DFT results

SiP, 2D sheet, at the lattice parameters of GeP; PBEsol; mean distance to the nearest neighbour 2.288 Å; height between the outermost atoms 4.566 Å; mean distance from the Si site to its 4 nearest neighbours 2.313 Å
CsBaClBr2 [P4/mmm], on the lattice of CsPbClBr2; MACE-MPA-0+D3(BJ) (machine-learned potential); elastic constant C44 1.30 GPa
Ga<sub>3</sub>B<sub>2</sub>NP<sub>4</sub> [No. 160], [0001]–[11-20] shear strain: +6.75%; PET-OMat-S+D3(BJ) (machine-learned potential); energy relative to the unstrained cell 12.07 meV/atom; shear stress 3.834 GPa
TaMoS<sub>2</sub>Te<sub>2</sub> [No. 156]; r²SCAN+D3(BJ); lattice constant a 3.426 Å; lattice constant c 13.07 Å; density 7.447 g/cm³; mean distance to the nearest neighbour 2.549 Å
MoSiC<sub>2</sub> [No. 186]; PET-MAD-S 1.6 (machine-learned potential); elastic constant C44 72.21 GPa
Ag5CuSn2 [Pmm2]; vdW-DF-cx; energy of formation 0.01 eV/atom
SrZrO<sub>2</sub>Te [No. 123]; PBEsol (remark: doubtful); hole mass (harmonic mean over directions) 1.763 m_e
ordered Pd<sub>2</sub>Ge<sub>0.25</sub>Si<sub>0.75</sub> [No. 6]; PBEsol; mean distance from the Pd site to its 13 nearest neighbours 2.820 Å
anatase (TiO<sub>2</sub>); PBE0; calculated band gap 4.36 eV; vs experiment: band gap 3.2 eV (anatase, bulk value)
K<sub>3</sub>Au<sub>3</sub>Sb<sub>2</sub> [No. 166], under uniaxial strain of -0.75% in the [0001] direction; PBE; energy relative to the unstrained cell 0.185 meV/atom; uniaxial stress, positive in tension -0.236 GPa
GaPO<sub>4</sub> [No. 82]; PBE; volume 15.5 Å³/atom; vs experiment: GaPO4 (P3121): volume 12.60 Å³/atom (173 K, diffraction)
ordered SnZr<sub>0.5</sub>Ti<sub>0.5</sub>O<sub>3</sub> [No. 99]; PBE; hole mass (harmonic mean over directions) 0.541 m_e; energy relative to the Amm2 structure -8.14 meV/atom
ordered MgSn<sub>0.5</sub>Ge<sub>0.5</sub>O<sub>3</sub> [No. 146]; rigid-ion Morse (force field); elastic constant C44 107.9 GPa
Li<sub>3</sub>RuCo<sub>2</sub>O<sub>6</sub> [No. 12]; r2SCAN; largest spin moment on one atom 2.550 μB
InGa2Sb2As [P3m1], +1% biaxial strain in the (11-20) plane, other dimensions held; MACE-MPA-0 (machine-learned potential); energy relative to the unstrained cell 2.064 meV/atom; mean in-plane stress, positive in tension 1.080 GPa
SiSSe [P3m1]; r²SCAN+D3(BJ); energy of formation -0.53 eV/atom